Calculated properties

FeTeSe(100) surface (Pmn2_1), thickness t = 7.5 Å | PBE (remark: doubtful) | calculated band gap 0.00 eV
Ir2AlSi2 (P-3m1), (10-10) surface, 10.7 Å film | PBEsol | surface energy 2.08 J/m²
wurtzite CdTe (P63mc), (10-10) surface, 4.0 Å film | HSE06@PBE | calculated smallest direct gap 2.371 eV; vs experiment: CdTe (P63mc): band gap 1.47 eV (film, UV-Vis absorption)
delta-WN(11-20) surface, thickness t = 5.7 Å | PBEsol | surface energy 2.05 J/m²
InSbSeTe2 (R3m), sheet, thickness 1 layer | LDA | hole mass (harmonic mean over directions) 0.238 m_e
rutile MnF2 (P4_2/mnm) | PBEsol | largest spin moment on one atom 4.416 μB; vs experiment: ordered moment 5 μB (rutile, for Mn)
Ge4STe3 (Pm) | rVV10 | mean distance from Te to its 3 nearest neighbours 2.865 Å
Ga4TeS3, sheet | r2SCAN | energy of mixing from GaS and GaTe as such sheets 36.93 meV/atom
W4Cr(0001) surface (R-3m), thickness t = 13.5 Å | PBE | mean distance to the nearest neighbour 2.617 Å | distance between the film's outermost nuclei 12.24 Å | shortest distance between two atoms 2.479 Å
NiCo2Ge2 (P3m1), neutral Co vacancy (next to 3 Co, 6 Ge and 2 Ni), 30-atom cell | LDA | density of states within about 0.4 eV of the Fermi level 0.873 states/eV per atom
CdZn3S4 (Amm2) | PBEsol | volume 21.6 Å³ per atom
SrTiO3 (P4/mmm), N substituting for O (site 2 of 2), under +1.5% of biaxial strain in the (001) plane, 1 in 18 | PBEsol | net spin moment of the cell 1 μB | largest spin moment on one atom 0.458 μB
Mg3P2 (Pn-3m) | PBE0@PBE | calculated smallest direct gap 2.519 eV; vs experiment: Mg3P2 (Ia-3): band gap 1.6 eV (approximate value)
fcc Cu(111) surface, thickness t = 8.4 Å | PW91 | calculated band gap 0.00 eV; vs experiment: bulk Cu (Fm-3m): band gap 0 eV (a metal, no gap)
GaInSb2 (P3m1), (11-20) surface, 8.8 Å film | AM05 (remark: doubtful) | work function 4.82 eV
γ-Ge3N4 (Fd-3m), C_N defect, 6.25% C doping | r2SCAN | calculated widest gap near the Fermi level 1.328 eV | calculated gap between filled and empty levels 0.000 eV
MgSn3O4 (I4mm), neutral O vacancy, 32-atom cell | HSEsol | calculated widest gap near the Fermi level 0.894 eV | calculated gap between filled and empty levels 0.894 eV
galena (PbS) (Fm-3m), (001) surface, 18.0 Å film | PBEsol | surface energy 0.25 J/m²
Al4PN3 (P-43m) | PBEsol | longitudinal speed of sound in a polycrystal 9.452 km/s | transverse speed of sound in a polycrystal 5.279 km/s | elastic Debye temperature 751.4 K
hexagonal La2O3 (P-3m1), (11-20) surface, 3.9 Å film | r2SCAN | surface energy 0.96 J/m²
CdZnSe2(11-20) surface (R3m), thickness t = 8.3 Å | PET-OMAD-S (machine-learned potential) | surface energy 0.32 J/m²
CrSiTe3 (R-3), sheet, 2L | PBE+D3(BJ) | hole mass (harmonic mean over directions) 0.289 m_e | largest spin moment on one atom 3.026 μB
CdHg2Te3(010) surface (Imm2), thickness t = 20.7 Å | PBE (remark: doubtful: it includes the strain energy of another functional's geometry) | surface energy 0.10 J/m²
Sr3ZrHfTiO9 (Amm2) | PBEsol (remark: doubtful: it includes the strain energy of another functional's geometry) | formation energy -3.31 eV per atom
Au5Ag, (100) film, ≈14-Å-thick layer, film plane {111} in the underlying cubic frame, outermost Au exchanged for Pt | PBE (remark: doubtful) | density of states within about 0.2 eV of the Fermi level 0.567 states/eV per atom
AlIn3N4 (P-43m), Cd substituting for Al, 1 in 4 | LDA (remark: doubtful: it includes the strain energy of another functional's geometry) | substitution energy 5.22 eV
ScAl2InN4 (Cm) | revTPSS (remark: doubtful) | hole mass (harmonic mean over directions) 0.670 m_e
YB6(111) surface (Pm-3m), thickness t = 4.7 Å | PET-OMat-S (machine-learned potential) | surface energy 1.49 J/m²
TaNbVC3 (P-6) | PBEsol | lattice constant a 5.050 Å | lattice constant c 2.958 Å | density 9.173 g/cm³ | mean distance to the nearest neighbour 2.094 Å | mean distance from C to its 5 nearest neighbours 2.119 Å
Ga2Al2GeO8 (C2/m), (001) surface, 15.2 Å film | LDA | calculated band gap 1.33 eV
WHfSe4 (Cm), sheet, thickness 1 layer | r²SCAN+rVV10 | work function 5.80 eV
Lu2Co3Ru3B4 (Cmmm) | PBEsol | volume 11.6 Å³ per atom